First-principles data

HfTiN2 [P4/mmm] was studied in PET-MAD-S 1.6 (machine-learned potential), where its volume equals 10.7 Å³ per atom.
Experimentally, Ni3Sn (P63/mmc) has a formation enthalpy of -97.3 kJ/mol (298 K). Within PBEsol, Ni3Sn [Fm-3m] is found to have an energy of formation of -0.18 eV per atom.
MnTiO<sub>3</sub>-I was studied in LDA (remark: not the ground state), where its theoretical band gap equals 0.76 eV.
In<sub>2</sub>GaSb<sub>2</sub>As [Imm2, orthorhombic] was studied in LDA, where its bulk modulus equals 53 GPa.
Hf4WSi5 [R-3m] was studied in PBEsol, where its volume equals 17.9 Å³ per atom.
Measurements on Sn (Fd-3m) find a bulk modulus of 43 GPa (diamond cubic (alpha)). alpha-Sn [Fd-3m, cubic] was studied in r2SCAN, where its bulk modulus equals 44 GPa.
Experimentally, NiAsSe (P213) has a volume of 16.66 Å³/atom (diffraction). NiAsSe [P213] was studied in rSCAN, where its volume equals 16.6 Å³ per atom.
Experimentally, TaO2 (I41/a) has a volume of 11.31 Å³/atom (diffraction). rutile TaO<sub>2</sub> [P4<sub>2</sub>/mnm, tetragonal] was studied in LDA, where its volume equals 11.5 Å³ per atom.
Within PET-OMat-S (machine-learned potential), SnSi<sub>11</sub> [R3, rhombohedral] (remark: without LO-TO splitting) is found to have a top optical phonon of 496 cm⁻¹.
Within SevenNet-l3i5 (machine-learned potential), TiIrCo2Si4 [Pm] is found to have an energy of formation of -0.47 eV per atom.
Within PBE, inverse perovskite Ca<sub>3</sub>SnO (biaxially strained by -0.75% in the (001) plane) is found to have a theoretical band gap of 0.00 eV.
Within GW (G0W0 from PBEsol), InGaAlP3 [P3m1] (-2% biaxial strain in the (0001) plane) is found to have a theoretical smallest direct gap of 1.788 eV.
Within PBEsol+SOC, CSi<sub>5</sub> [P3m1, trigonal] is found to have a theoretical band gap of 0.00 eV.
Within PBEsol, cubic perovskite CsMgF<sub>3</sub> (biaxially strained by +1.6% in the (001) plane) is found to have an energy relative to the unstrained cell of 2.006 meV/atom and a mean in-plane stress, positive in tension of 1.674 GPa.
As measured, unstrained Ni0.75Au0.25 (alloy, Fm-3m) has a saturation moment per atom of 0.32 μB (quenched solid solution, from saturation magnetisation extrapolated to 0 K). Within PBE, Ni3Au [Cmmm] (on the lattice of Ni3Cu) is found to have a net moment of 0.39 μB per atom.
Ca<sub>6</sub>SnBiN<sub>2</sub> [Fm-3m, cubic] was studied in PET-OMat-S (machine-learned potential), where its lowest optical phonon at the zone centre (negative if imaginary) equals 78.89 cm⁻¹.
TiNb2MoN4 [P-3m1] was studied in AM05, where its density of states within about 0.2 eV of the Fermi level equals 0.406 states/eV per atom.
In experiments on BP (F-43m), the band gap is 2.0 eV (298 K). Within GW (G0W0 from PBE), c-BP is found to have a theoretical band gap of 1.91 eV.
Within PBEsol, ThTi<sub>2</sub>O<sub>6</sub> [C2/c, monoclinic] (uniaxial strain ∥ [010]: +0.5%) is found to have a hole mass (harmonic mean over directions) of 2.280 m_e, an energy relative to the unstrained cell of 0.175 meV/atom and a uniaxial stress, positive in tension of 0.859 GPa.
Experiment gives unstrained YNbO4 (C2/c) a band gap of 4.1 eV. Within HSE06@PBE, fergusonite YNbO<sub>4</sub> [C2/c, monoclinic] (uniaxial strain ∥ [001]: +2.25%) is found to have a theoretical smallest direct gap of 5.786 eV.
In experiments on unstrained SrSe (Fm-3m), the zone-centre TO phonon is 141 cm⁻¹. Within LDA, SrSe [Fm-3m, cubic] (+1.2% shear deformation between [001] and [110]) (remark: without LO-TO splitting) is found to have a top optical phonon of 144 cm⁻¹.
Within SevenNet-l3i5 (machine-learned potential), CdZnSi<sub>2</sub>O<sub>6</sub> [R3, rhombohedral] is found to have a bulk modulus of 117 GPa.
NbMoCN [Pmn2<sub>1</sub>, orthorhombic] was studied in PBE, where its volume equals 10.5 Å³ per atom.
Within GFN1-xTB (tight binding), GeSi<sub>4</sub>C<sub>4</sub>Sn [P3m1, trigonal] (biaxially strained by +1.5% in the (0001) plane) is found to have a density of states within about 0.2 eV of the Fermi level of 0.327 states/eV per atom, an energy relative to the unstrained cell of 6.939 meV/atom and a mean in-plane stress, positive in tension of 5.144 GPa.
Within rSCAN, PdNiSn<sub>2</sub> [Pmn2<sub>1</sub>, orthorhombic] (remark: doubtful: it includes the strain energy of another functional's geometry) is found to have an energy of formation of -0.31 eV per atom.
Sc<sub>3</sub>InN<sub>4</sub> [Cmmm, orthorhombic] (biaxially strained by -2.4% in the (001) plane) was studied in PBE, where its mean electron mass equals 0.30 electron masses.
Within revPBE, CaFe<sub>2</sub>S<sub>4</sub> [I4<sub>1</sub>/amd, tetragonal] (3 GPa) is found to have a largest spin moment on one atom of 1.331 μB.
CdZnTe<sub>2</sub> [R3m, rhombohedral] was studied in PBE, where its volume equals 32.8 Å³ per atom.
PbReSe4 [P3m1] (at 0.5 GPa) was studied in rev-vdW-DF2, where its volume equals 23.4 Å³ per atom.
Within PBEsol, Li<sub>3</sub>As [P6<sub>3</sub>/mmc, hexagonal] is found to have a theoretical smallest direct gap of 1.720 eV.
Within PBE, InBP<sub>2</sub> [R3m, rhombohedral] is found to have an energy of formation of 0.15 eV per atom.
GdCuAl<sub>2</sub> [R-3m, rhombohedral] was studied in PBE+U, where its largest spin moment on one atom equals 7.060 μB.